Simulation summary

D019 Fe3Sn in P63/mmc, In substituting for Fe, 1 in 18 / r2SCAN / substitution energy E_sub 1.28 eV
NaCuF3 (sodium copper trifluoride) in Pnma, orthorhombic, (001) facet, 8.1 Å film / HSE06 (remark: doubtful: two programs disagree under PBEsol) / magnetic moment 0.20 μB/atom
Cl5NiRb2(100) in I4mm, tetragonal, 10.5 Å film / PBEsol / maximum spin magnetic moment on a single atom 0.665 Bohr magnetons
Al2As5BIn2 in R3m, rhombohedral / MACE-MPA-0 (machine-learned potential) / formation energy from the elements -0.08 eV atom⁻¹
NiB (nickel monoboride) in Pnma, orthorhombic, (010) facet, 8.9 Å film / PET-OMat-S (machine-learned potential) / surface energy 2.46 J m⁻²
NiPtCu6 in P4/mmm / PBEsol / mean atomic volume 11.7 Å³/atom
MoV6W in Amm2, orthorhombic, Fe substitutional on Mo, 1 in 4 / r²SCAN+rVV10 (remark: doubtful: it includes the strain energy of another functional's geometry) / substitution energy E_sub 0.25 eV
CaPb2Br6 in C2/m, sheet, 1 layer / rVV10 / CBM effective mass 0.45 m_0
Si2TaZr3(110) in Fmm2, orthorhombic, 4.5 Å film / HSE06 (remark: doubtful: it includes the strain energy of another functional's geometry) / surface energy 2.22 J m⁻²
γ′-trinickel aluminide(311) in Pm-3m, cubic, 4.2 Å film / vdW-DF2 / magnetic moment 0.13 μB/atom
AgAu5O4 in C2/m, monoclinic / AM05 / density of states within about 0.4 eV of the Fermi energy 0.443 states/eV per atom / mixing energy relative to Ag3O2 and Au3O2 in the R-3m structure -14.63 meV per atom
Ge8Ni3Pd2Ru3 in Pm, monoclinic, neutral antisite Ge on the Ni sublattice (site 2 of 3), 32-atom cell, from the pure elements / LDA (remark: doubtful: it includes the strain energy of another functional's geometry) / energy of formation 1.95 eV
HfSbS4 in C2/m, sheet, 2 layers / rVV10 / cleavage energy Ecl 0.38 J m⁻²
KTaO3 in Pm-3m / HSE06 / calculated max. energy gap near EF 3.502 eV / calculated E_gap (HOMO-LUMO) 3.502 eV [experiment: band gap = 3.5 eV (powder, diffuse reflectance)]
Ni4P2Sr in P4_2/mnm, tetragonal / PBEsol / formation energy from the elements -0.64 eV atom⁻¹
AgTiZn6 in P4/mmm, tetragonal, Au substitutional on Zn (next to 2 Ag, 2 Ti and 8 Zn), 1 in 24 / PET-OMat-S (machine-learned potential) / substitution energy E_sub -0.46 eV